First-principles data

CsZnBiF6 (space group P312, no. 149), -1.5% biaxial strain in the (10-10) plane by r2SCAN → calculated band gap 4.97 eV
Hf3SnO8 (space group I-42m) by SCAN0 → calculated band gap 6.72 eV
ZnAl2TiO6 (space group R3) by HSE06 → calculated band gap 4.90 eV
La2AlSn (space group Amm2, no. 38) by PBEsol → calculated band gap 0.00 eV
In3Ga2Al2As7 (space group R3m, no. 160) by HSE06 → calculated band gap 0.96 eV
Bi2Te2O7 (space group C2/m, no. 12) by HSE06 → calculated band gap 3.65 eV
Y3Ga (space group P4/mmm, no. 123) by rMS-RPBEl → calculated band gap 0.00 eV
CuP (space group Cmcm, no. 63) by HSE06 → calculated band gap 0.00 eV
ilmenite lithium metaniobate, -0.5% biaxial strain in the (0001) plane by DD-RSH-CAM → calculated band gap 6.91 eV [expt.: unstrained LiNbO3 (ferroelectric, congruent, R3c): optical gap 3.94 eV (UV-VIS absorption)]
Mg4Si3GeN8 (space group P1, no. 1), -1.2% uniaxial strain along [010] by r2SCAN → calculated band gap 4.41 eV
Pt3Rh (space group Pm-3m, no. 221) by HSE12 → calculated band gap 0.00 eV
CaC2 (calcium dicarbide) (space group P42/mnm, no. 136) by GW (G0W0@r2SCAN) → calculated band gap 4.21 eV
Ta4WTi (space group P4/mmm) by HSE06 → calculated band gap 0.00 eV
AlNO4 (space group P21, no. 4) by r2SCAN → calculated band gap 6.32 eV
SrBi2SnO6 (space group R3, no. 146), at 4 GPa by optB88-vdW → calculated band gap 3.05 eV
YScCd (space group I4mm) by HSEsol → calculated band gap 0.00 eV